Calculated properties

Formula  Symmetry  Case  Theory  Result  experiment
PbO  -  sheet  DFT-PBEsol  calculated Eg 2.64 eV  -
AsIn2Sb  P-4m2, #115  biaxially strained by +2% in the (001) plane  DFT-PBEsol  average volume per atom 31.9 Å³/atom  -
MnPtSb  P42/mmc, #131  -  rev-vdW-DF2  average volume per atom 20.4 Å³/atom  MnPtSb (F-43m): volume = 19.96 Å³/atom (diffraction)
AlInSb2  P-4m2, #115  +1% [100] uniaxial strain  PET-MAD-S 1.6 (machine-learned potential)  elastic strain energy 0.589 meV per atom; axial stress under uniaxial loading (tensile positive) 0.603 GPa  -
Sb2B3N5  R3m  -  rSCAN  electronic DOS in a window of about ±0.2 eV centered on the Fermi energy 0.267 states/eV per atom  -
Mg3NCl3  Pm-3m  -  DFT-PBEsol  calculated minimum direct band gap 2.438 eV  -
lead telluride  -  ultrathin sheet  WC  VBM depth below vacuum 4.95 eV  -
Ag5CuSn6  P-3m1  -0.5% biaxial strain in the (0001) plane  CHGNet 0.3.0 (machine-learned potential)  elastic strain energy 0.226 meV per atom; mean in-plane stress (negative in compression) -0.285 GPa  -